Computed values

GaAlAsSb (P3m1) was studied in PET-OMat-S (machine-learned potential), where its bulk modulus equals 54 GPa. Within DFT (PBEsol), In3NAsSb(11-20) (P3m1) (slab thickness = 4.2 Å) is found to have a VBM depth below vacuum of 5.19 eV. Within DFT-LDA, rock-salt stannous telluride(110) (Fm-3m) (slab thickness = 13.6 Å) is found to have an electron affinity χ of 4.22 eV. In the lab, SnTe (cubic, Fm-3m) shows an electron affinity of 4.5 eV (298 K). A neutral monovacancy (VSe) in trigonal elemental selenium (P3_221) (27-atom cell, chemical potentials of the pure elements) was studied in PBE+rVV10L (remark: doubtful: it includes the strain energy of another functional's geometry), where its formation energy equals 1.21 eV. Within DFT (PBEsol), a (11-20) film of MgZnSe2 (about 8 Å thick) is found to have a calculated E_g (direct) of 2.392 eV. ZrSc2N3 (Immm) was studied in DFT (PBE) (remark: doubtful: it includes the strain energy of another functional's geometry), where its mixing energy relative to ZrN and ScN in the Fm-3m structure equals -47.47 meV/atom. Within DFT (PBEsol), a neutral S vacancy in GaAlS3 (R3c) (40-atom cell, from the pure elements) is found to have a formation energy of 2.59 eV. An ultrathin sheet of beta-indium(II) selenide (1-layer) was studied in PBEsol+D3, where its reciprocal of the direction-averaged inverse hole effective mass equals 4.499 mₑ. A (110) thin film of IrCuAl2 (thickness: approx. 8 Å) was studied in DFT (PBEsol), where its vacuum work function equals 4.85 eV. ordered Hf0.5Zr0.5C (P-6m2) was studied in DFT-LDA, where its electronic density of states near the Fermi level (within about 0.2 eV) equals 0.139 states/eV per atom. Within SCAN, Sb on the S site (SbS) in pyrite-type CdS2 (sublattice concentration 1/16) (remark: doubtful) is found to have a net spin magnetic moment per cell of 0.407 μB and a largest atomic spin magnetic moment of 0.085 μB. Within PET-OMat-S+D3(BJ) (machine-learned potential), Bi2SbAsS4I4 (Pm) is found to have a maximum zone-centre phonon frequency ω_max of the modelled cell of 351.9 1/cm. Cd2ZnSe3 (I-4m2) was studied in PET-OMAD-S (machine-learned potential), where its formation energy per atom equals -0.59 eV per atom. A neutral Mo vacancy (VMo) (next to 3 S and 3 Se) in ordered MoS0.5Se1.5 (P3m1) (24-atom supercell) was studied in rev-vdW-DF2 (remark: doubtful), where its net spin magnetic moment per cell equals 0.352 μB and its largest atomic spin magnetic moment equals 0.064 μB. ordered Ga0.5Al0.5(100) (Cmmm) (slab thickness = 14.2 Å) was studied in DFT (PBEsol), where its vacuum work function equals 4.25 eV. Ni3Al4(001) (C2/m) (slab thickness = 9.0 Å) was studied in vdW-DF2 (remark: doubtful: it includes the strain energy of another functional's geometry), where its surface energy equals 1.10 J m⁻². Sn3GeTe2Se2 (Cm) was studied in DFT (PBEsol), where its formation energy per atom equals -0.29 eV per atom. The (010) surface of TaNb2C3 (Immm) (6.7 Å film) was studied in WC (remark: doubtful), where its electronic density of states near the Fermi level (within about 0.2 eV) equals 0.372 states/eV per atom. magnesium germanium nitride(11-20) (P3m1) (slab thickness = 11.2 Å) was studied in DFT (PBEsol), where its calculated energy gap equals 0.65 eV. Measurements on MgGeN2 (Pna21) find a band gap of 4.28 eV (film, optical transmittance). LaCo2Ge (R-3m) was studied in SevenNet-0 (machine-learned potential), where its elastic tensor component C44 equals 21.11 GPa, its ν_VRH equals 0.338, its polycrystalline longitudinal elastic wave velocity v_l equals 4.245 km/s, its transverse elastic wave velocity in the polycrystal equals 2.101 km/s and its Θ_D (elastic) equals 266.7 K. Within vdW-DF-cx, a neutral Ge vacancy (VGe) (site 1 of 2) in ordered GeS0.5Te0.5 (Cm) (36-atom cell, chemical potentials of the pure elements) (remark: doubtful: it includes the strain energy of another functional's geometry) is found to have a formation energy of 0.79 eV. A neutral Ti antisite on the Sn site (TiSn) in TiSnS3Se (P3m1) (24-atom supercell) was studied in PBE0 (remark: doubtful: the step to a band edge, which was taken from another method's bands, may not hold here), where its calculated largest energy gap near the Fermi level equals 0.820 eV and its calculated E_LUMO − E_HOMO equals 0.820 eV. Ga on the Si site (GaSi) (site 2 of 3) in beta-monocalcium silicate (P-1) (sublattice concentration 1/6) was studied in DFT-LDA (remark: doubtful: it includes the strain energy of another functional's geometry), where its energy of substitution equals 6.05 eV. ordered AlAs0.75P0.25 (P-43m) was studied in DFT (PBEsol) (remark: doubtful: it includes the strain energy of another functional's geometry), where its formation energy per atom equals -0.47 eV per atom.